{"compound": "HfZr2GeO8", "space_group": "No. 82", "system": "-1% biaxial strain in the (001) plane", "method": "PBE", "calculated E_g^dir [eV]": 4.475}
{"compound": "Ba3ZrSn2O9", "space_group": "P4/mmm", "method": "MACE-MPA-0 (machine-learned potential)", "G_VRH [GPa]": 82.36, "Young's modulus (Voigt–Reuss–Hill average) [GPa]": 205.9, "elastic constant C11 [GPa]": 254.0, "elastic constant C12 [GPa]": 76.48, "elastic constant C13 [GPa]": 78.71, "elastic constant C33 [GPa]": 259.2}
{"compound": "RhNiAl2", "space_group": "C2/m", "method": "PBEsol", "mean density of states in a window of roughly ±0.2 eV centred on E_F [states/eV per atom]": 0.583, "mean Fermi velocity ⟨v_F⟩ [10⁵ m/s]": 4.296, "G_VRH [GPa]": 65.05, "Young's modulus (Voigt–Reuss–Hill average) [GPa]": 173.2, "VRH Poisson's ratio": 0.331, "longitudinal acoustic velocity (polycrystalline average) [km s⁻¹]": 6.124}
{"compound": "HgSnNAs", "space_group": "P3m1", "method": "MS2", "remark": "doubtful: it includes the strain energy of another functional's geometry", "ΔE_f [eV per atom]": 0.49}
{"compound": "Co-Pd-Ni compound CoPd3Ni2", "space_group": "No. 12", "system": "-4.5% uniaxial strain along [001], other dimensions held", "method": "LDA", "mean density of states in a window of roughly ±0.2 eV centred on E_F [states/eV per atom]": 1.249, "spin polarization near the Fermi level [%]": -65.45, "largest single-site spin moment (m_max) [Bohr magnetons]": 1.808, "E_strain [meV atom⁻¹]": 33.51, "uniaxial stress (tension positive) [GPa]": -20.44}
{"compound": "KBH8O7", "space_group": "No. 2", "method": "PBE+D3(BJ)", "calculated E_g [eV]": 3.93}
{"compound": "NaAgB2S4", "space_group": "No. 97", "method": "PBEsol", "ΔE_f [eV per atom]": -0.44}
{"compound": "Co-Ni-Cu compound CoNi2Cu", "space_group": "No. 160", "method": "PBEsol", "mean density of states in a window of roughly ±0.2 eV centred on E_F [states/eV per atom]": 1.030, "mean Fermi velocity ⟨v_F⟩ [10⁵ m/s]": 2.979, "spin polarization near the Fermi level [%]": -64.01, "largest single-site spin moment (m_max) [Bohr magnetons]": 1.605, "orientationally averaged unscreened plasma frequency [eV]": 6.038, "basal-plane Drude plasma energy ħω_p [eV]": 6.314}
{"compound": "Ni3Cd3Te4", "space_group": "Pm", "method": "PBEsol", "lattice parameter along the a axis [Å]": 6.384, "lattice constant b [Å]": 3.997, "lattice parameter c [Å]": 8.730, "ρ [g cm⁻³]": 7.686, "mean nearest-neighbour (NN) spacing [Å]": 2.575, "conventional-cell β [deg]": 96.87}
{"compound": "B2 RuAl", "space_group": "Pm-3m", "method": "r2SCAN", "volume per atom [Å3/atom]": 13.3, "measured": "volume 13.39 Å³/atom (diffraction)"}
{"compound": "La2RuScO6 (lanthanum ruthenium scandium oxide)", "space_group": "No. 225", "method": "SevenNet-l3i5 (machine-learned potential)", "lowest optical-branch frequency at the BZ center (negative for an imaginary mode) [1/cm]": -239.3}
{"compound": "SnSrTi2O6 (tin strontium titanium oxide)", "space_group": "No. 123", "method": "MACE-MPA-0+D3(BJ) (machine-learned potential)", "ΔE_f [eV per atom]": -2.90}
{"compound": "BaCu2As2 (barium copper arsenide)", "space_group": "No. 139", "method": "r2SCAN", "mean density of states in a window of roughly ±0.2 eV centred on E_F [states/eV per atom]": 0.441}
{"compound": "TaSbO5", "space_group": "Cmcm", "method": "PBE", "harmonic average of the effective mass of holes over crystal directions [m_e]": 2.480}
{"compound": "Pb2TlNbO6", "space_group": "Amm2", "method": "r2SCAN", "average electron effective mass [m_e]": 0.50}
{"compound": "SbNbC2", "space_group": "No. 160", "method": "PBE+D3(BJ)", "harmonic average of the effective mass of holes over crystal directions [m_e]": 0.474}